Computed values

crystal & space group & case & theory & remark & result & experimental value \\
\hline
CeCo4In & R3m & - & r2SCAN meta-GGA & - & mass per unit volume 8.91 g/cm3; energy relative to competing phases 171 meV/atom; cohesive energy E_c 4.26 eV per atom; Fermi-level density of states 0.44 per eV per atom & - \\
Se in strained Al38Ga6In4N48 (ε = −1%) & - & - & VASP (PBEsol, Makov-Payne) & - & depth of the (+/−) level -0.133 eV; effective Hubbard U of the defect 0.355 eV & - \\
Li2OsO5 & I4mm & - & HSE06 hybrid DFT & - & calculated energy gap 2.37 eV & - \\
La2Rh5B4 & Fmmm & - & r2SCAN meta-GGA & - & heat of formation -0.76 eV per atom & - \\
WTeSe & P-3m1 & (0001) slab & r2SCAN+rVV10 & - & ionisation energy IE at the slab's level of DFT 5.06 eV; electron affinity (EA) from the exchange-correlation functional used for the slab 4.25 eV & - \\
BAs–BP alloy (15% BP) doped with Be to 10^19.25 cm⁻³ and grown at 900 °C at anion share 0.35 & - & - & our DFT code (r2SCAN) & - & log10 of the free hole concentration p in cm⁻³ 19.25; E_A − E_V 0.0503 eV; solid solubility as log10(atoms/cm³) 19.43; supersaturation expressed as a chemical potential difference -0.0853 eV & - \\
BiGaO3 & R-3 & - & r2SCAN+rVV10 & - & heat of formation -1.68 eV per atom & - \\
OV⁰ (3C-SiC host, strain in %: +0.3, +0.3, 0) & - & - & ΔSCF r2SCAN with Berry-phase dipoles & - & linear Stark dipole along the z axis -0.659 D & - \\
Y2Pd2Cd & P4/mbm & H_i defect & BEEF-vdW & - & H binding energy (one added atom) -0.07 eV; ΔV_rel(H_i) 2.9 Å³; Δμ_tot of the cell upon incorporation of a single H atom 0.00 μB & - \\
TlCu4Se3 & Pnnm & - & r2SCAN meta-GGA & - & heat of formation -0.24 eV per atom & - \\
B2 TiRe & - & - & DFT (PBE) & - & net magnetization 0.00 μB/atom & - \\
Y3Ni2PdTl3 & Cmcm & - & r2SCAN meta-GGA & - & net magnetization 0.00 μB/atom & - \\
WCo3 & Pm-3m & - & DFT (PBE) & - & largest local moment 0.32 μB; saturation magnetisation μ_0M_s 0.19 T; absolute DOS spin polarization at E_F 15 %; magnetic energy difference ΔE = E_other − E_FM (lowest-energy other order) 5 meV per magnetic atom & - \\
PbAcI & P-3m1 & - & vdW-DF-cx & - & volume 40.7 Å^3/atom & - \\
Si–Si dimer bearing NC– on the left atom and –OH on the right & - & - & DFT (PBE) & - & strain and crowding energy E_strain+crowding -0.07 eV per dimer & - \\
V2Au6AlC & P2/m & compare: mixture & RPBE & - & V_0 (RPBE) 16.02 Å^3/atom; RPBE formation energy -0.231 eV per atom & - \\
+0.6%-strained GaP with Mg impurities at a density of 1×10¹⁴ cm⁻³ & - & - & VASP (r2SCAN) & the next with an even envelope & next-level splitting 33.3 meV & - \\
RbGeI3 (rubidium germanium triiodide) & P2_12_12_1 & H_i defect & the study of a defect (r2SCAN+rVV10, against HSE06's band edges) & - & defect formation energy E_f (E_F at midgap, most favorable chemical potentials) 1.40 eV & - \\
wurtzite magnesium telluride & P6_3mc & - & r2SCAN meta-GGA & - & volume 33.8 Å^3/atom & volume = 33.00 Å³/atom (diffraction) \\
RbBaPt4 & F-43m & - & DFT (PBE) & - & volume 21.3 Å^3/atom & - \\
Te–Ga pair in 7 µm thick Si doped to 1.5 × 10¹⁵ cm⁻³ & - & - & PBE plus HSE06's difference at one k-point, with HSE06 band edges & - & first trap energy level (E_T − E_V) 1.00 eV; depth of the last defect level below the CBM 0.154 eV & - \\
Ba3Ir4Sn4 & I-43m & (211) slab & r2SCAN+rVV10 & - & surface energy per unit area 1.14 J/m^2 & - \\
La4Bi & I4/m & (310) slab & r2SCAN+rVV10 & - & work function φ 3.03 eV & - \\
Si: silicon with 1 P and 2 Sb added, and 4 Si removed, in charge state +2, structure ee7ad8 & - & - & our DFT code (PBEsol) & - & net change in energy since the start -0.34 eV & - \\
delafossite CuScO2 & R-3m & (01-12) surface & r2SCAN meta-GGA & - & surface energy per unit area 0.86 J/m^2 & - \\
CaCuAl2 & Cmcm & (010) slab & RPBE & on (010), nearest to Al & E_a(N2(g) dissociative adsorption, RPBE) 0.81 eV; DFT-RPBE N2 dissociation barrier relative to the adsorbed molecule 1.00 eV; RPBE transition-state energy for N2 dissociation 0.81 eV; DFT-RPBE energy of side-by-side N2 dissociation products 0.09 eV & - \\
IF5 & P4 & - & vdW-DF-cx & - & heat of formation -1.59 eV per atom & - \\
Cs2PtF6 (caesium hexafluoroplatinate(IV)) & P-3m1 & - & r2SCAN meta-GGA & - & volume 18.7 Å^3/atom & - \\
Th2H(NH2)N2 & Cm & (001) surface & r2SCAN+rVV10 & - & surface energy per unit area 0.29 J/m^2 & - \\
KGeSiH & P3m1 & - & r2SCAN+rVV10 & - & volume 20.2 Å^3/atom & - \\
CsPt2P2 & I4/mmm & - & r2SCAN meta-GGA & - & volume 24.6 Å^3/atom & - \\
Ac3SbSe3 & Cc & neutral V_Se defect, Se-rich growth conditions & r2SCAN+rVV10 & - & defect formation enthalpy ΔH_f 4.57 eV & - \\